{"compound": "Mg2ZnSTe2", "space_group": "P3m1", "system": "(11-20) surface, 4.3 Å film", "method": "HSE06@PBE", "calculated band gap [eV]": 3.34}
{"compound": "Cu2ZnGeSe4", "space_group": "I-4", "method": "DFT-HSE06", "calculated widest gap near the Fermi level [eV]": 1.077, "calculated gap between filled and empty levels [eV]": 1.077, "measured": "band gap 1.38 eV (powder, diffuse reflectance)"}
{"compound": "C", "system": "two-dimensional crystal", "method": "r2SCAN+rVV10", "work function [eV]": 4.26}
{"compound": "TiS", "system": "(11-20) film, about 11 Å thick", "method": "DFT-PBEsol", "lattice constant a [Å]": 3.185, "lattice constant b [Å]": 5.578, "mean distance to the nearest neighbour [Å]": 2.420, "height between the outermost atoms [Å]": 9.994}
{"compound": "ordered Pt2Ge0.5Si0.5(010) slab", "space_group": "C2/m, #12", "system": "8.0 Å thick", "method": "DFT-PBE", "surface energy [J/m2]": 1.39}
{"compound": "HfWO4", "space_group": "P2_1/c, #14", "method": "DFT (LDA)", "shortest distance between two atoms [Å]": 1.974}
{"compound": "ordered Zr0.5Ti0.5O2", "space_group": "Pc, #7", "method": "SevenNet-0 (machine-learned potential)", "volume [Å³/atom]": 11.3}
{"compound": "GaP(110) slab", "system": "5.8 Å thick", "method": "PBE+D4", "ionization energy [eV]": 5.38, "measured": "ionisation energy 6.01 eV ((110) face)"}
{"compound": "ordered AgAl0.75In0.25", "space_group": "P-6m2, #187", "method": "DFT-PBE", "density of states within about 0.4 eV of the Fermi level [states/eV per atom]": 0.287}
{"compound": "NbWSe4", "space_group": "C2/m, #12", "method": "r2SCAN+rVV10", "remark": "doubtful", "density of states within about 0.4 eV of the Fermi level [states/eV per atom]": 0.427}
{"compound": "PdTa2S3Se3", "space_group": "Cm, #8", "method": "optB88-vdW", "calculated band gap [eV]": 0.00}
{"compound": "CdZnAlGa3O8", "space_group": "Cm", "method": "RPBE", "remark": "doubtful: it includes the strain energy of another functional's geometry", "energy of formation [eV/atom]": -1.59}
{"compound": "ordered Ga0.8Al0.2Sb(11-20) slab", "space_group": "R3m, #160", "system": "8.8 Å thick", "method": "r2SCAN+D3(BJ)", "electron affinity [eV]": 3.99}
{"compound": "Zr2Fe(101) slab", "space_group": "I4/mcm, #140", "system": "10.4 Å thick", "method": "DFT (LDA)", "density of states within about 0.2 eV of the Fermi level [states/eV per atom]": 1.224}
{"compound": "CoFe", "space_group": "P2/c, #13", "method": "DFT-PBE", "calculated band gap [eV]": 0.00, "measured": "CoFe (phase not stated): band gap 0 eV (metallic, no gap)"}
{"compound": "Te(0001) slab", "space_group": "P3_121, #152", "system": "10.0 Å thick", "method": "DFT (LDA)", "work function [eV]": 4.63, "measured": "Te (P3121): work function 4.73 eV (approximate, photoelectric threshold)"}
{"compound": "Sb8Te4SeS7", "space_group": "Pm, #6", "method": "PBE+D3(BJ)", "mean electron mass [m_e]": 0.26}
{"compound": "TlBiSeTe", "space_group": "R3m", "method": "HSE06@PBE", "calculated smallest direct gap [eV]": 0.398}
{"compound": "gamma-NaAlO2", "method": "DFT-r2SCAN", "energy of formation [eV/atom]": -2.81, "measured": "NaAlO2 (Pna21): formation enthalpy -1135.1 kJ/mol (298 K)"}
{"compound": "K2NaAu3Sb2", "space_group": "R-3m", "method": "HSE06@PBE", "calculated band gap [eV]": 1.30}
{"compound": "corundum-type In2O3", "space_group": "R-3c", "method": "HSE06@PBE", "calculated band gap [eV]": 2.40, "measured": "optical gap 3.08 eV (rhombohedral (corundum-type), from the matched diffraction card and hexagonal indexing, powder, UV-visible absorption)"}
{"compound": "In2Al3As5", "space_group": "Imm2", "system": "(100) surface, 8.3 Å film", "method": "DFT-PBEsol", "mean distance to the nearest neighbour [Å]": 2.480, "distance between the film's outermost nuclei [Å]": 6.934, "shortest distance between two atoms [Å]": 2.431}
{"compound": "MgCdSnSiO6", "space_group": "R3, #146", "method": "DFT-r2SCAN", "lattice constant a [Å]": 5.119, "lattice constant c [Å]": 14.01}
{"compound": "FeTeS(010) slab", "space_group": "Pmn2_1, #31", "system": "4.9 Å thick", "method": "DFT-PBEsol", "remark": "doubtful", "work function [eV]": 4.90}